DFT results

MACE-MPA-0 (machine-learned potential) predicts that neutral interstitial Se in ordered W0.5Mo0.5Se2 (P-6m2) (24-atom cell, from the pure elements) (remark: doubtful: it includes the strain energy of another functional's geometry) has a defect formation energy of 3.35 eV.

HSE gives a sheet of Sn2SSe3 (Pm) (3 layers) (remark: doubtful) an electron affinity of 5.30 eV.

HSE03 predicts that orthorhombic GeSe has a calculated band gap of 1.01 eV. As measured, it has a band gap of 1.0 eV (single crystal, optical absorption).

GGA-PBE gives the hafnium cobalt nickel silicide HfCoNiSi2 (I-4m2) a density of states within about 0.4 eV of the Fermi level of 0.602 states/eV per atom, a spin polarisation near the Fermi level of -0.23 % and a largest spin moment on one atom of 0.529 μB.

PET-OMAD-S (machine-learned potential) predicts that ordered Hf0.5Ti0.5MoSi2 (Pmm2) has an energy of formation of -0.41 eV/atom.

HSE06@PBE predicts that a nanosheet of indium gallium selenide In5GaSe6 (Cm) (1 layer) (remark: doubtful) has an ionization energy of 6.27 eV.

GGA-PBEsol predicts that the (100) surface plane of o-HfO2 (Pca21) (5.2 Å film) has a mean distance to the nearest neighbour of 1.993 Å, a distance between the film's outermost nuclei of 4.489 Å and a shortest distance between two atoms of 1.987 Å.

revTPSS predicts that Ta4W2CN5 (Pm) has a density of states within about 0.4 eV of the Fermi level of 0.329 states/eV per atom.

GGA-PBEsol gives a Ni atom occupying a Si lattice site in tantalum silicide Ta2Si (I4/mcm) (1 in 8) a density of states within about 0.4 eV of the Fermi level of 0.574 states/eV per atom.

GGA-PBEsol predicts that the (11-20) surface plane of indium gallium magnesium oxide InGaMgO4 (R3m) (8.4 Å film) has an electron affinity of 4.20 eV.

GGA-PBE predicts that the (100) surface plane of lead tin selenide PbSn4Se5 (I4/mmm) (8.5 Å film) has a calculated smallest direct gap of 0.780 eV.

GGA-PBE gives a Ge atom occupying a Si lattice site (next to 4 Pt, 3 Ti and 2 Zr) in ordered Zr0.5Ti0.5PtSi (Pmn21) (1 in 8) (remark: doubtful: it includes the strain energy of another functional's geometry) a substitution energy of 0.66 eV.

GGA-PBEsol predicts that a W atom occupying an I lattice site in LiIO3 (P3) (1 in 6) has a substitution energy of -3.76 eV.

GGA-PBE predicts that the (110) surface plane of Fe2Co3Al intermetallic (P4/mmm) (6.1 Å film) has a largest spin moment on one atom of 2.830 μB.

PET-MAD-S 1.6 (machine-learned potential) predicts that the (111) surface plane of vacancy-ordered double perovskite Cs2SnI6 (7.0 Å film) has a surface energy of 0.07 J/m2.

GGA-PBEsol predicts that ordered Zr0.5Ti0.5GeO4 (Immm) has a density of 5.420 g/cm³, a mean distance to the nearest neighbour of 1.930 Å, a lattice constant a of 5.946 Å, a lattice constant b of 6.461 Å, a lattice constant c of 6.576 Å and a mean distance from Ti to its 6 nearest neighbours of 1.964 Å.

r2SCAN+rVV10 gives a neutral Sn interstitial in AuSn2 (Fm-3m) (24-atom cell, Sn-rich) (remark: doubtful: it includes the strain energy of another functional's geometry) a defect formation energy of 2.00 eV.

GGA-PBE predicts that a neutral Ge vacancy (site 11 of 11) in Ge11C (P3m1) (36-atom cell) has a density of states within about 0.4 eV of the Fermi level of 0.226 states/eV per atom.

WC predicts that LiAl intermetallic (R-3m) (under +2% of biaxial strain in the (111) plane) has a density of states within about 0.4 eV of the Fermi level of 0.186 states/eV per atom.

optB88-vdW gives a film, in (110) orientation, of cobalt silicide CoSi2 (about 9 Å thick, with Mo for the outermost Si) a density of states within about 0.2 eV of the Fermi level of 0.933 states/eV per atom, a spin polarisation near the Fermi level of -7.92 % and a largest spin moment on one atom of 0.159 μB.

PBE+rVV10L gives ordered In0.5Ga0.5Se (P-6m2) a calculated widest gap near the Fermi level of 0.370 eV and a calculated gap between filled and empty levels of 0.370 eV.

GGA-PBE gives ordered Hf0.75Ti0.25O2 (I-42m) a volume of 11.0 Å³/atom.

GGA-PBE gives the barium strontium tin oxide BaSr2Sn3O9 (P-3m1) a highest zone-centre vibration of the computed cell of 749.2 cm⁻¹.

GGA-PBE predicts that a La atom occupying a Ba lattice site in ordered Ba0.5Sr0.5ZnGe (P-6m2) (1 in 4) has a density of states within about 0.4 eV of the Fermi level of 0.429 states/eV per atom.